DFT results

CuTi<sub>6</sub>Te<sub>2</sub> in P-62m, (10-10) face, 6.1 Å film by r2SCAN+SOC (remark: doubtful: it includes the strain energy of another functional's geometry) -> surface energy per unit area 1.3 J m-2
BiGaSr<sub>4</sub> in C2/c by PET-MAD-S 1.6 (machine-learned potential) -> formation energy from the elements -0.6 eV per atom
HfTe2Cl2 in C2/m by MACE-MPA-0 (machine-learned potential) (remark: doubtful: it includes the strain energy of another functional's geometry) -> formation energy from the elements -1.2 eV per atom
Mo<sub>3</sub>W<sub>4</sub> in R3m, neutral tungsten vacancy defect (next to 1 Mo and 7 W), 28-atom cell, Mo-rich by r2SCAN+SOC (remark: doubtful: it includes the strain energy of another functional's geometry) -> energy of formation 3.6 eV
Si11C in P-4m2, neutral C vacancy, 48-atom cell by r2SCAN+D3(BJ)-ATM -> density of states within about 0.4 eV of the Fermi energy 0.069 states/eV per atom
V4Pt5Au in P4/mmm by PBEsol -> density of states within about 0.2 eV of the Fermi energy 0.685 states/eV per atom
SrZrO3 in Pnma, Mg substituting for Sr, 1 in 8 by HSE06 -> calculated maximum bandgap in the neighbourhood of the Fermi energy 5.463 eV, calculated ε(lowest unoccupied) − ε(highest occupied) 5.463 eV
Zr2S3Se in C2/m, sheet, 1 layer by LDA -> valence band maximum below the vacuum level 6.2 eV [experiment: ZrS1.5Se0.5 (alloy, P-3m1): ionisation energy 6.74 eV ((001) face, photoemission threshold)]
MoSTe in Imm2, sheet, 1 layer by LDA -> valence band maximum below the vacuum level 5.4 eV
Ge<sub>2</sub>Bi<sub>2</sub>S<sub>2</sub>Te<sub>3</sub> in R3m by LAK (remark: doubtful: it includes the strain energy of another functional's geometry) -> formation energy from the elements 0.0 eV per atom
Al<sub>2</sub>Zn<sub>3</sub>Se<sub>6</sub> in R3, cadmium atom occupying an aluminum lattice site (site 1 of 2), 1 in 8 by HSE06 -> calculated maximum bandgap in the neighbourhood of the Fermi energy 2.770 eV, calculated ε(lowest unoccupied) − ε(highest occupied) 0.000 eV
NbP<sub>2</sub> in C2/m, (110) face, 12.0 Å film by optB86b-vdW (remark: doubtful: it includes the strain energy of another functional's geometry) -> surface energy per unit area 1.9 J m-2
AlInTe<sub>3</sub> in Cc, (010) face, 19.3 Å film by r2SCAN -> surface energy per unit area 0.3 J m-2
ZnUBa<sub>2</sub>O<sub>6</sub> in Fm-3m, osmium atom occupying a uranium lattice site, 1 in 4 by TPSSh (remark: doubtful) -> calculated maximum bandgap in the neighbourhood of the Fermi energy 0.968 eV
AgPS in Pnma, (100) surface, 11.8 Å film by HISS -> electron affinity (EA) 4.1 eV
Pd<sub>2</sub>MoGe<sub>3</sub> in Pmc2<sub>1</sub>, neutral molybdenum on the germanium site (next to 2 Ge, 1 Mo and 5 Pd), 24-atom cell, from the pure elements by r2SCAN -> energy of formation 2.7 eV
Sn<sub>13</sub>Co<sub>2</sub> in P-1, germanium atom occupying a tin lattice site (site 1 of 7), 1 in 26 by r2SCAN -> lattice parameter along the a axis 6.841 Å, b-axis length 6.914 Å, unit-cell parameter c 8.764 Å, average of the 2 shortest interatomic distances from the doping site 2.199 Å, relative change in mean atomic volume -0.944 %
Mn2TiS4 in Cm by PBEsol -> B<sub>0</sub> 97 GPa
Co<sub>3</sub>Fe in Pm-3m by HISS -> density of states within about 0.4 eV of the Fermi energy 0.406 states/eV per atom, spin polarization P close to the Fermi level -51.98 %, highest spin moment of any atom 3.595 Bohr magnetons
Al<sub>2</sub>InScN<sub>4</sub> in C2/m by r2SCAN -> conduction-band effective mass 0.60 mₑ
TiCaF<sub>6</sub> in C2/m, (100) face, 4.1 Å film by r2SCAN+rVV10 -> surface energy per unit area 0.4 J m-2
NiNbZrP in P2<sub>1</sub>/m, (010) face, 7.1 Å film by HSE06 -> workfunction 3.7 eV
HgMg<sub>3</sub>Se<sub>2</sub>Te<sub>2</sub> in Amm2 by r2SCAN -> G<sub>H</sub> 14.71 GPa, modulus of elasticity (Hill average) 39.61 GPa, ν<sub>H</sub> 0.347, polycrystalline longitudinal sound velocity 3.662 km/s, polycrystalline shear wave velocity 1.774 km/s, Debye temperature from elastic constants 190.0 K
Hf2MoPtSi2 in Pmc21 by r2SCAN -> lattice parameter along the a axis 3.772 Å, b-axis length 7.746 Å, unit-cell parameter c 6.713 Å